First-principles data

## scandium telluride ScTe [P6₃/mmc, no. 194]
DFT-r2SCAN results
lattice parameter a: 4.130 angstrom
cell parameter along the c axis: 13.77 angstrom
observed: a = 4.097, c = 13.602 Å (293 K, diffraction)

## S₅SeZn₆ [C2, no. 5], neutral vacancy on the S sublattice (V_S) (site 3 of 3), 36-atom simulation cell
PBEsol+D3(BJ) results
computed widest band gap in the vicinity of the Fermi level: 1.850 eV
computed E_LUMO − E_HOMO: 1.850 eV